Computed values

Compound & Symmetry & System & Functional & Remark & Magnetic moment per atom [μ_B/atom] & expt. \\
\hline
S2Se2SnV & P-6m2 & at a pressure of 6 GPa & r2SCAN+rVV10 & - & 0.15 & - \\
Co3LaMn2 & P6/mmm & - & WC & - & 1.10 & - \\
Co2FeAl & Fm-3m & - & GGA-PBEsol & - & 1.23 & saturation moment per atom = 1.3 μB (Heusler) \\
F18Na6Ti2V & P-3m1 & - & PBE+U & - & 0.04 & - \\
F3FeRb & Pm-3m & - & optB86b-vdW & not the ground state & 0.00 & F3FeRb (phase not stated): saturation moment per atom = 0.103 μB (1.46 K, weak spontaneous moment) \\
L12 MnPt3 & - & - & r2SCAN+rVV10 & - & 1.16 & saturation moment per atom = 1.01 μB (Cu3Au type, 0 K, ordered state) \\
AlMnNi6 & P4/mmm & - & GGA-PBE & - & 0.67 & AlMnNi6 (alloy, Pm-3m): saturation moment per atom = 0.4662 μB (vibrating sample magnetometer down to 4.2 K) \\
Cu2F4OV & Cmcm & - & r²SCAN & - & 0.12 & - \\
L10 FePd & - & FM & revPBE & - & 1.64 & FePd (alloy, Fm-3m): saturation moment per atom = 1.685 μB (magnetic induction) \\
Co5NiPd & Cm & - & GGA-PBE & - & 1.35 & - \\
HgMgNaNd & F-43m & under uniaxial strain of +1% in the [001] direction & GGA-PBE & not the ground state & 0.98 & - \\
hcp nickel & P63/mmc & FM & GGA-PBE & - & 0.65 & Ni (Fm-3m): saturation moment per atom = 0.606 μB (extrapolated to 0 K) \\
EuO & Fm-3m & +0.5% uniaxial strain along [111] & LAK & - & 3.50 & unstrained EuO (Fm-3m): saturation moment per atom = 3.45 μB \\
Al2CoNb & P4/mmm & - & GGA-PBEsol & - & 0.11 & - \\
NTeTi2 & Pmm2 & cell parameters taken from Hf2NTe & LAK & - & 0.26 & - \\
BiFeSbTe4 & - & isolated sheet & GGA-PBEsol & - & 0.55 & - \\
FeNi4Pd2Pt & P4mm & - & GGA-PBE & - & 0.80 & - \\
Ba2O6RuZr & Fm-3m & -2% (001) biaxial strain & GGA-PBE & - & 0.20 & - \\
Fe & I4/mmm & - & GGA-PBE & - & 0.00 & Fe (bct, I4/mmm): saturation moment per atom = 2.2 μB (40 K, 0.8 nm film on MgO(001), Au capped, polarised neutron reflection) \\
VW2NbS8 & Pmm2 & -1% uniaxial strain along [100] & PBE+D3(BJ) & - & 0.11 & - \\
O4TiW & P-4m2 & - & GGA-PBEsol & - & 0.06 & - \\
FeO3Sb & R3m & under uniaxial strain of +4.5% in the [1-100] direction & PBE+U & - & 1.00 & - \\
CoCu & P-6m2 & - & GGA-PBE & - & 0.83 & - \\
MoNbO5 & Amm2 & at a pressure of 2 GPa & HSEsol & - & 0.10 & - \\